Computed values

Q: What does LDA give for SnFe2 (P-3m1, #164)?
A: The electronic DOS in a window of about ±0.2 eV centered on the Fermi energy is 0.839 states/eV per atom, the Fermi velocity averaged over the Fermi surface is 3.410 10⁵ m/s, the electron spin polarization in an energy window around EF is -35.20 % and the maximum spin magnetic moment on a single atom is 2.011 Bohr magnetons.

Task: estimate the PBEsol result for MgS (magnesium sulphide) (P3m1, #156).
Answer: me* 0.26 m₀

Q: What does rev-vdW-DF2 give for ZrSn2PtS8 (P3m1) (+3% uniaxial strain along [1-100], other dimensions held) (remark: doubtful)?
A: The me* is 0.59 m₀.

Task: estimate the r2SCAN result for PbPd5P (P4/mmm, #123).
Answer: electronic DOS in a window of about ±0.2 eV centered on the Fermi energy 0.398 states/eV per atom, G_VRH 40.78 GPa, isotropic Young's modulus in the Voigt–Reuss–Hill (VRH) scheme 112.5 GPa, elastic modulus C11 214.2 GPa, elastic modulus C12 163.9 GPa and elastic modulus C13 107.4 GPa

Q: What does PBEsol give for AgRa2ReO6 (Fm-3m)?
A: The softest optical mode frequency at q = 0 (negative if unstable) is -101.2 cm^-1.

Task: estimate the PBEsol result for Ni4PdPtMn2 (Pmm2, #25).
Answer: electronic DOS in a window of about ±0.2 eV centered on the Fermi energy 0.997 states/eV per atom, electron spin polarization in an energy window around EF 7.71 % and maximum spin magnetic moment on a single atom 3.350 Bohr magnetons

Q: What does HSE06+D3(BJ) give for C3H20Cl2N2O5Pt (P-1, #2) (external pressure of 1.5 GPa)?
A: The average volume per atom is 8.3 Å3/atom.
In experiments on C3H20Cl2N2O5Pt (P-1) at ambient pressure, the volume is 9.32 Å³/atom (150 K, diffraction).

Q: What does r2SCAN give for Mo2Al3Nb4 (P-3m1, #164)?
A: The calculated VBM–CBM gap is 0.00 eV.